DFT-PBEsol gives FeGa<sub>2</sub>Se<sub>4</sub> in I-4, no. 82 an E<sub>f</sub> of -0.40 eV per atom.

r2SCAN+D3(BJ)-ATM gives kesterite silver zinc tin sulfide an atomic volume of 22.7 Å^3/atom.

hybrid DFT (HSE06) predicts that Cd6Hg2Se5Te3 in P3m1 has a calculated band gap E<sub>g</sub> of 0.38 eV.

DFT (r2SCAN) gives B<sub>3</sub>PAsSb in P3m1, no. 156 (uniaxial [0001] strain of -1.6%) a cell length a of 3.448 Å, a c lattice constant of 8.324 Å, a density of 5.038 g/cc, an average nearest-neighbor distance of 2.033 Å, a shortest Sb–X distance (X in the first shell) of 2.164 Å and a maximum distance from Sb to its first-shell neighbors of 2.252 Å.

DFT (r2SCAN) gives L10 MnRh an E<sub>f</sub> of -0.43 eV per atom.

r2SCAN-L predicts that MgAgPdZn in F-43m, no. 216 has an atomic volume of 15.8 Å^3/atom.

PET-MAD-S 1.6 (machine-learned potential) predicts that BaAs2 in C2/c (remark: doubtful: it relaxed to a cell whose proportions differ from the given one's by over 8%) has an E<sub>f</sub> of -0.89 eV per atom.

rVV10 gives Ge2SeTe in R3m an electron effective mass of 0.23 mₑ.

DFT (r2SCAN) predicts that pyrite-type cadmium peroxide (biaxial ε<sub>∥</sub> = -3.6%, (110) plane) has a density of 6.591 g/cc, an average nearest-neighbor distance of 1.737 Å, a shortest Cd–X distance (X in the first shell) of 2.233 Å, a maximum distance from Cd to its first-shell neighbors of 2.321 Å and an out-of-plane strain normal to (110) of 4.406 %.

DFT (r2SCAN) gives V<sub>3</sub>W<sub>2</sub> in I4/mmm, no. 139 a density of 12.17 g/cc, an average nearest-neighbor distance of 2.637 Å, a cell length a of 3.059 Å, a c lattice constant of 15.18 Å and a V-site bond distance averaged over the first neighbor shell of 2.776 Å.

DFT-PBEsol predicts that ScInN2 in R-3m (+0.75% biaxial strain in the (0001) plane) has a strain energy of 1.756 meV/atom and a direction-averaged in-plane stress σ<sub>ip</sub> (positive for tension) of 3.206 GPa.

optB88-vdW predicts that zircon-type scandium vanadate (under 8 GPa) has a calculated E<sub>g</sub>^dir of 2.578 eV. In the lab, ScVO4 (I41/amd) at ambient pressure shows an optical gap of 3.49 eV (77 K, lowest band of the luminescence excitation spectrum).

DFT (r2SCAN) gives NbNi2 in P6/mmm (at 12 GPa) (remark: without LO-TO splitting) a highest Γ-point phonon frequency of 297 1/cm.

r2SCAN+rVV10 gives ordered VS<sub>0.5</sub>SeTe<sub>0.5</sub> in P3m1, no. 156 an E<sub>f</sub> of -0.81 eV per atom.

Stillinger-Weber (force field) gives ordered Cd<sub>0.5</sub>Hg<sub>0.5</sub>S<sub>0.25</sub>Se<sub>0.5</sub>Te<sub>0.25</sub> in Amm2, no. 38 a bulk modulus B of 52 GPa.

rigid-ion Morse (force field) predicts that ordered Sr<sub>0.2</sub>Ca<sub>0.8</sub>O in C2/m, no. 12 (biaxial ε<sub>∥</sub> = -1.6%, (001) plane) has an atomic volume of 13.9 Å^3/atom.

DFT-PBEsol predicts that SrCo<sub>2</sub>In<sub>2</sub> in I4/mmm, no. 139 (using the SrIr<sub>2</sub>In<sub>2</sub> cell parameters) has an average nearest-neighbor distance of 2.678 Å and a mean bond length between the Co site and its 5 nearest neighbours of 2.664 Å.

DFT-PBEsol predicts that SrCu2GaSn in Imm2 has a Debye temperature derived from elastic moduli of 264.8 K.

DFT (LDA) gives BaPtAuGe<sub>2</sub> in I-4m2, no. 119 an atomic volume of 21.2 Å^3/atom.

DFT-PBEsol gives ScHfC2 in P63/mmc an E<sub>f</sub> of -0.61 eV per atom.

hybrid DFT (HSE06) predicts that Mg2CdO3 in P-3m1 has a calculated band gap E<sub>g</sub> of 3.47 eV.

hybrid DFT (HSE06) predicts that ZrNbAs in I4/mmm, no. 139 has a calculated band gap E<sub>g</sub> of 0.00 eV.

DFT-PBEsol gives LuScZnIn in I4/mmm, no. 139 (biaxial ε<sub>∥</sub> = -3%, (110) plane) a DOS within ~0.2 eV of E<sub>F</sub> of 0.718 states/eV per atom, a strain energy of 9.508 meV/atom and a direction-averaged in-plane stress σ<sub>ip</sub> (positive for tension) of -2.395 GPa.

DFT-PBEsol predicts that ordered CsBr<sub>0.75</sub>I<sub>0.25</sub> in Cmmm, no. 65 has a shear modulus (VRH average) of 5.30 GPa, an E<sub>Hill</sub> of 13.83 GPa, a Voigt-Reuss-Hill Poisson ratio ν<sub>VRH</sub> of 0.304, a polycrystalline longitudinal elastic wave velocity v<sub>l</sub> of 2.222 km/s and a shear sound speed (polycrystalline) of 1.178 km/s.